DFT results

Experimentally, NbP (I41md) has a highest zone-centre phonon of 389.2 cm⁻¹ (non-centrosymmetric body-centred tetragonal (NbAs type), single crystal, 300 K, polarized micro-Raman). According to PBE, NbP (I41md) (remark: without LO-TO splitting) has a top optical phonon of 382 cm⁻¹. At the PBE+U level, Cr6OsO12 (R-3, no. 148) shows an energy of formation of -2.0 eV per atom. According to PBE, InAlNSb (P3m1) (+2% uniaxial strain along [0001], other dimensions held) has a mean distance to the nearest neighbour of 2.186 Å, a shortest distance from N to its first shell of neighbours of 1.881 Å and a longest distance from N to its first shell of neighbours of 1.881 Å. At the HSEsol level, CrZn3As2Cl2 (Cmm2, no. 35) shows a largest spin moment on one atom of 3.488 μB.